DFT results

r2SCAN+D4 predicts that trigonal silicon disulfide (space group P-31c, No. 163) has a D<sub>calc</sub> of 2.67 g cm⁻³ and an energy relative to competing phases of 112 meV per atom. In the lab, SiS2 (orthorhombic, Ibam) shows a density of 2.02 g/cm³.

r2SCAN predicts that Pt3Ga2Si4 (space group Imm2) has a D<sub>calc</sub> of 9.47 g cm⁻³, an energy relative to competing phases of -1 meV per atom, an energy of cohesion of 5.14 eV atom⁻¹ and a DOS at E<sub>F</sub> of 0.20 per eV per atom.

r2SCAN predicts that monoclinic Ga1 Mn1 Pd1 Rh1(001) surface (space group P2<sub>1</sub>/m, No. 11) has a work function of 4.71 eV.

r2SCAN predicts that orthorhombic Cu5 S2 Se1 (space group Cmc2<sub>1</sub>, No. 36) has a D<sub>calc</sub> of 5.77 g cm⁻³, an energy relative to competing phases of 18 meV per atom, an energy of cohesion of 3.70 eV atom⁻¹ and a DOS at E<sub>F</sub> of 0.42 per eV per atom.

r2SCAN gives tetragonal Ba3 F5 I1 (space group P4/nmm, No. 129) a D<sub>calc</sub> of 5.00 g cm⁻³, an energy relative to competing phases of 8 meV per atom and an energy of cohesion of 5.16 eV atom⁻¹.

r2SCAN predicts that tetragonal Al1 Cu4 (space group I4/m, No. 87) has a cell volume per atom of 11.9 Å^3/atom.

r2SCAN predicts that hexagonal C1 Si1 V2 (space group P6<sub>3</sub>/mmc, No. 194) has a formation energy per atom of -0.59 eV atom⁻¹.

PBEsol predicts that orthorhombic C4 Ru1 Sc3(101) surface (space group Immm, No. 71) has a surface energy per unit area of 2.18 J/m².

r2SCAN+rVV10 gives hexagonal Ga1 Ir1 Mg2 (space group P6<sub>3</sub>/mmc, No. 194) a formation energy per atom of -0.48 eV atom⁻¹.

r2SCAN gives monoclinic Ag2 Ga2 S3 Se1(101) surface (space group C2, No. 5) a surface energy per unit area of 0.46 J/m².

HSE06 gives scheelite lanthanum niobate a computed E<sub>gap</sub> of 5.88 eV. In the lab, LaNbO4 (monoclinic fergusonite, C2/c) shows a band gap of 4.35 eV (powder, UV-vis diffuse reflectance).

HSE06 gives BiAl2S4 (space group P4/nnc) a computed direct band gap of 3.50 eV and a computed band gap in the presence of spin-orbit coupling of 2.37 eV.